Within r²SCAN, In2BeMgTe5 (space group P1) is found to have a mass per unit volume of 5.04 g cm⁻³, an energy relative to competing phases of 28 meV atom⁻¹ and an E_coh of 2.98 eV atom⁻¹.
Within r2SCAN, of the electrons alone, at long wavelengths, BiCd2O6As (space group Cmc21) is found to have a refr. index of 2.036 and a birefringence magnitude of 0.124.
TmAgS2 (space group I41md) was studied in a switching path (energies and Berry phases in r2SCAN+rVV10), where its intrinsic coercive field equals 2.9 MV/cm.
UTiNb2O10 (space group Fddd) was studied in r²SCAN (remark: without LO-TO splitting), where its highest Γ-point phonon frequency equals 985 cm^-1.
Zn2Cr3C (space group P4132) (nonmagnetic calculation) was studied in r²SCAN, where its volume equals 10.9 Å3/atom.
Within at 0 K, r2SCAN, Nb3NaK4O10 (space group Cm) is found to have a maximum clamped Pockels coefficient r^S of 14.89 pm/V, a max. n³r^S of 88.8 pm/V and a constant-strain n³r normalised by the permittivity along the field for the most favourable direction of 3.44 pm/V.
K2(N3)Cl (space group R-3m) was studied in r2SCAN+rVV10, where its volume equals 23.6 Å3/atom.
Ta7Cu3O19 (space group P63/m) was studied in HSE06, where its theoretical E_g equals 2.46 eV.
Within r²SCAN, Ru4TcNb4Y (space group P4/mmm) (remark: the magnetic order is undecided) is found to have a net magnetic moment μ of 0.08 μB per atom.
BaLiCsH4 (space group I4mm) was studied in r²SCAN, where its volume equals 19.2 Å3/atom.
SnZnCu2Se4 (space group Pmm2) was studied in the learned potential PET-MAD, at its own relaxed structure and not DFT's, where its volume V after geometry optimisation with a machine-learned force field equals 23.24 Å3/atom, its MLIP formation energy (MLIP-relaxed structures) equals -0.449 eV atom⁻¹ and its MLIP energy above competing phases (MLIP-relaxed structures) equals 35 meV atom⁻¹. When SnZnCu2Se4 (I-4) is measured, the formation enthalpy is -392 kJ/mol (calorimetry of direct synthesis from the elements). When SnZnCu2Se4 (I-42m) is measured, the volume is 22.93 Å³/atom (diffraction).
Within r2SCAN+rVV10, YLuTe3 (space group R-3) is found to have a theoretical Kane energy at the minimum direct band gap of 1.70 eV and a theoretical absorption onset offset E_onset − E_g of 0.26 eV.